tetragonal BeZn2Si3As6 in I-42d, no. 122 was studied in HSE06, where its calculated least direct gap equals 1.71 eV.
the cubic Cu6CdAl8ThO24(110) surface in Pm-3, no. 200 was studied in r²SCAN (remark: may be polar), where its surface energy equals 1.60 J/m2.
orthorhombic CuAlSi2P4 in Pmn21, no. 31 was studied in r²SCAN, where its density equals 3.04 g/cm³, its energy above competing phases equals 29 meV/atom and its cohesive energy equals 4.17 eV/atom.
Ca2MgCdS4 in P4/mmm was studied in DD-RSH-CAM with spin-orbit coupling, where its calculated band gap equals 1.95 eV.
Within r2SCAN+rVV10, rhombohedral CsScSe2 (cesium scandium selenide) in R-3m, no. 166 is found to have a volume of 28.8 Å³/atom.
Within r²SCAN, L10 FeNi in P4/mmm, no. 123 is found to have a largest atomic moment of 2.95 μB, a magnetisation of 1.84 T, a size of the spin polarisation at Fermi level of 55 % and a lead of parallel spins over the best other order of 136 meV per magnetic atom. As measured, Fe0.5Ni0.5 (alloy, Fm-3m) has an ordered moment of 2.6 μB (for Fe, neutron diffraction and magnetometry). As measured, FeNi (Fm-3m) has a saturation magnetisation of 1.6 T (nominal composition, typical value).
Ba2V2O7 in C2/m was studied in r2SCANh, where its calculated least direct gap equals 4.77 eV, its calculated band gap with spin-orbit coupling equals 4.65 eV, its density equals 4.04 g/cm³ and its energy above competing phases equals 64 meV/atom. Measurements on Ba2V2O7 (P-1) find a band gap of 3.09 eV (powder, UV-visible absorption edge).
the trigonal intermetallic Ni3Ga3Sn(0001) surface in P-3m1, no. 164 (no spin) was studied in r²SCAN, where its work function equals 4.41 eV.
Within HSE06, monoclinic LiAlSi2N4 in Pc, no. 7 is found to have a calculated band gap of 5.99 eV.
monoclinic Ti3O5 (titanium oxide) in C2/m, no. 12 was studied in r²SCAN, where its bulk modulus equals 193 GPa.
Within the study of a defect in HSE06 (with r2SCAN's lattice and size correction), As on Se's site in sulvanite-type Cu3TaSe4 in P-43m is found to have a defect's acceptor level by HSE06, above the valence-band top of 0.68 eV and a defect's deepest level by HSE06, from the nearer band edge of 0.68 eV.
rhombohedral Rb4MgF6 (rubidium magnesium fluoride) in R-3c, no. 167 was studied in HSE06, where its calculated band gap equals 7.85 eV.
Cs2Ag in P42/mnm was studied in r²SCAN, where its net moment equals 0.25 μB/atom.
tetragonal Sr4Al5SiAsO12 in I-4, no. 82 was studied in HSE06, where its calculated band gap equals 2.24 eV.
Within GGA-PBEsol, orthorhombic Ni2Ir3Ge3 (nickel iridium germanide) in Pbam, no. 55 is found to have a density of 13.97 g/cm³, an energy above competing phases of 142 meV/atom and a states at Fermi level of 0.64 per eV per atom.
Within r²SCAN, 3R-CuRhO2 is found to have a calculated band gap of 0.99 eV. Experimentally, it has an optical gap of 1.9 eV (roughly, at an unstated temperature, by diffuse reflectance, on a powder).
Within r2SCAN+rVV10, orthorhombic K2SrTeI2 in Ibam, no. 72 is found to have an energy of formation of -1.77 eV/atom.
hexagonal intermetallic MoGa2 in P6222, no. 180 was studied in HSE06, where its net moment equals 0.14 μB/atom.
monoclinic Ta2SiTe4 in P21/c, no. 14 was studied in r2SCAN+rVV10, where its volume equals 25.7 Å³/atom.
Within r²SCAN, orthorhombic intermetallic LaNiGa2 in Cmcm, no. 63 is found to have a volume of 19.8 Å³/atom.
orthorhombic intermetallic La2NiBi in Pnma, no. 62 was studied in GGA-PBEsol, where its energy of formation equals -0.69 eV/atom.
Within r²SCAN, Zn19Hf3Zr16NbN40 in Cm is found to have a volume of 12.3 Å³/atom.
Within r²SCAN, Ru2HfGa in Fm-3m is found to have a bulk modulus of 214 GPa.
Within HSE06, tetragonal Sr4Bi2O (strontium bismuth oxide) in I4mm, no. 107 is found to have a calculated least direct gap of 1.60 eV and a calculated band gap with spin-orbit coupling of 0.88 eV.
The (010) surface of CsSrI3 in Cmcm was studied in r²SCAN, where its surface energy equals 0.20 J/m2.
Within r²SCAN, the rhombohedral intermetallic SrTbIr4(0001) surface in R-3m, no. 166 (another cut) is found to have a surface energy of 1.33 J/m2.
orthorhombic intermetallic IrPd4In5 in Cmmm, no. 65 was studied in r²SCAN, where its net moment equals 0.00 μB/atom.
rhombohedral ZrNbNi3Si (zirconium niobium nickel silicide) in R3m, no. 160 was studied in r²SCAN, where its largest atomic moment equals 0.67 μB, its magnetisation equals 0.33 T, its size of the spin polarisation at Fermi level equals 34 % and its lead of parallel spins over the best other order equals 21 meV per magnetic atom.
anatase TiO2 in I41/amd, no. 141 was studied in r2SCAN+U, where its volume equals 11.5 Å³/atom. In experiments on it, the volume is 11.17 Å³/atom (diffraction).
Within r²SCAN, the cubic Ni13Pt8Si2B6(111) surface in Fm-3m, no. 225 (slab: large) is found to have an adsorption energy of H2O by r2SCAN of -0.49 eV, an adsorption energy of NH3 by r2SCAN of -0.95 eV and an adsorption energy of H2O less that of NH3 by r2SCAN of 0.45 eV.
The (121) face of orthorhombic MnCo2B (manganese cobalt boride) in Pnma, no. 62 was studied in r²SCAN, where its surface energy equals 2.76 J/m2.
tetragonal Ti4TaC5 (titanium tantalum carbide) in I4/m, no. 87 was studied in r²SCAN, where its adsorption energy of H by r2SCAN equals -0.26 eV, its adsorption energy of NH2 by r2SCAN equals 0.30 eV and its adsorption energy of H less that of NH2 by r2SCAN equals -0.56 eV.